Calculated properties

With DFT-LDA, we obtain for YRh3P (yttrium rhodium phosphide) (I4mm, #107) a volume of 16 Å³/atom.
With r2SCAN meta-GGA, we obtain for HfTiN2O (I4mm, #107) a volume of 16 Å³/atom.
Calculations on Pb3Sn3S2Se4 (P-3m1, #164) (+1.5% uniaxial deformation along [1-100]) with rev-vdW-DF2 yield a volume of 28 Å³/atom.
Calculations on CaBiS2Br (C2/m, #12) (+3% biaxial strain parallel to (010)) with MACE-MPA-0 (machine-learned potential) yield a volume of 30 Å³/atom.
With vdW-DF3-opt1, we obtain for scheelite scandium orthovanadate a volume of 10 Å³/atom. Experimentally, ScVO4 (I41/amd) has a volume of 11.72 Å³/atom (diffraction).
With PET-OMat-S (machine-learned potential), we obtain for intermetallic MnAu2 (I4/mmm, #139) a volume of 17 Å³/atom.
Calculations on Sr2AuO4 (strontium gold oxide) (I4/mmm, #139) with PBEsol+D3(BJ) yield a volume of 14 Å³/atom.
Calculations on In5AlN4As2 (P3m1) with PET-MAD-S 1.6 (machine-learned potential) yield a volume of 18 Å³/atom.